Task: estimate the PET-OMat-S (machine-learned potential) result for In3Ga4AlSb8 (Pm).
Answer: VRH shear modulus G 22.83 GPa and E_Hill 57.76 GPa

Task: estimate the GFN1-xTB (tight binding) result for InGaAlP₃ (C222).
Answer: VRH shear modulus G 33.98 GPa, E_Hill 88.08 GPa, highest zone-center phonon frequency of the computed cell 384.6 1/cm and energy relative to the ordered Imm2 structure -5.552 meV/atom

Q: What does DFT-PBE give for TaP (I4₁md)?
A: The VRH shear modulus G is 120.8 GPa, the E_Hill is 302.9 GPa, the c11 is 356.8 GPa, the c12 is 161.5 GPa, the c13 is 132.2 GPa and the c33 is 294.6 GPa.

Q: What does DFT-PBEsol give for t-ZrO₂ (remark: doubtful)?
A: The VRH shear modulus G is 74.42 GPa, the E_Hill is 197.4 GPa, the c11 is 370.9 GPa, the c33 is 307.3 GPa, the Poisson's ratio (Voigt–Reuss–Hill average) is 0.326 and the aggregate compressional wave velocity VP is 6.849 km s⁻¹.
As measured, it has a Young's modulus of 205 GPa (298 K, partially stabilised with 3 mol% Y2O3) and a Poisson's ratio of 0.31 (tetragonal, TZP ceramic). As measured, ZrO2 (monoclinic, P21/c) has a shear modulus of 96.5 GPa. As measured, ZrO2 (phase not stated) has a longitudinal speed of sound of 7020 m/s (ceramic, sample density 5.70 g/cm3).

Task: estimate the PET-OMat-S (machine-learned potential) result for Ta₂W₃VC₆ (Cm).
Answer: VRH shear modulus G 195.4 GPa, E_Hill 489.4 GPa, Poisson's ratio (Voigt–Reuss–Hill average) 0.252, aggregate compressional wave velocity VP 6.620 km s⁻¹, polycrystalline transverse sound velocity 3.812 km s⁻¹ and elastic Debye temperature θD 572.5 K

Task: estimate the GFN1-xTB (tight binding) result for CuCl (P63mc) (on the lattice of CuBr).
Answer: VRH shear modulus G 16.58 GPa, E_Hill 41.44 GPa, c11 51.26 GPa, c12 17.65 GPa and c13 13.39 GPa
As measured, unstrained CuCl (F-43m) has a shear modulus of 8.9 GPa and a Young's modulus of 24.8 GPa.

Task: estimate the PET-MAD-S 1.6+D3(BJ) (machine-learned potential) result for HgTe (P3₂21).
Answer: VRH shear modulus G 12.98 GPa, E_Hill 32.07 GPa, c11 32.97 GPa, c12 6.31 GPa, c13 16.45 GPa and c33 45.06 GPa
When HgTe (F-43m) is measured, the shear modulus is 14.7 GPa and the Young's modulus is 39.4 GPa (290 K, Hill average from single-crystal stiffnesses).

Q: What does SevenNet-l3i5 (machine-learned potential) give for YSc₂GaN₄ (R-3m) (ordering with R-3m symmetry, 20% of pairs unlike)?
A: The VRH shear modulus G is 91.09 GPa, the E_Hill is 234.3 GPa, the highest zone-center phonon frequency of the computed cell is 668.7 1/cm and the energy relative to the R3m ordering with 20% unlike pairs is 0.139 meV/atom.

Q: What does PET-OMAD-S (machine-learned potential) give for layered hexagonal ScN?
A: The VRH shear modulus G is 77.08 GPa, the E_Hill is 199.8 GPa and the Poisson's ratio (Voigt–Reuss–Hill average) is 0.296.

Q: What does MACE-MPA-0 (machine-learned potential) give for TiSiC2 (P3m1)?
A: The VRH shear modulus G is 73.08 GPa, the E_Hill is 191.9 GPa, the c11 is 297.9 GPa, the c12 is 131.0 GPa, the c13 is 92.62 GPa and the c33 is 313.1 GPa.

Q: What does DFT-PBEsol give for ordered Ta₀.₅Nb₀.₅Sb (Imm2)?
A: The VRH shear modulus G is 63.43 GPa, the E_Hill is 165.8 GPa, the Poisson's ratio (Voigt–Reuss–Hill average) is 0.307, the aggregate compressional wave velocity VP is 4.684 km s⁻¹, the polycrystalline transverse sound velocity is 2.472 km s⁻¹ and the elastic Debye temperature θD is 299.7 K.

Task: estimate the PET-OMat-S (machine-learned potential) result for MnPt₂Ni₉ (P4/mmm).
Answer: VRH shear modulus G 86.47 GPa, E_Hill 225.4 GPa, c11 263.4 GPa, c12 157.5 GPa, c13 154.4 GPa and c33 260.4 GPa

Q: What does PET-OMAD-S+D3(BJ) (machine-learned potential) give for Sb4Se3Te3 (P2/m)?
A: The VRH shear modulus G is 21.58 GPa and the E_Hill is 56.43 GPa.

Q: What does PET-OMAD-S (machine-learned potential) give for NbMoN₂ (P-6m2)?
A: The VRH shear modulus G is 198.8 GPa, the E_Hill is 496.3 GPa, the c11 is 510.5 GPa, the c12 is 211.8 GPa, the c13 is 205.0 GPa and the c33 is 720.9 GPa.

Q: What does SevenNet-l3i5 (machine-learned potential) give for PtNiGeSi (Pmn2₁)?
A: The VRH shear modulus G is 38.84 GPa and the E_Hill is 107.2 GPa.

Task: estimate the SevenNet-0+D3(BJ) (machine-learned potential) result for Si₄N₄SO (Cm).
Answer: VRH shear modulus G 74.83 GPa, E_Hill 185.2 GPa, Poisson's ratio (Voigt–Reuss–Hill average) 0.238, aggregate compressional wave velocity VP 8.672 km s⁻¹, polycrystalline transverse sound velocity 5.087 km s⁻¹ and elastic Debye temperature θD 724.8 K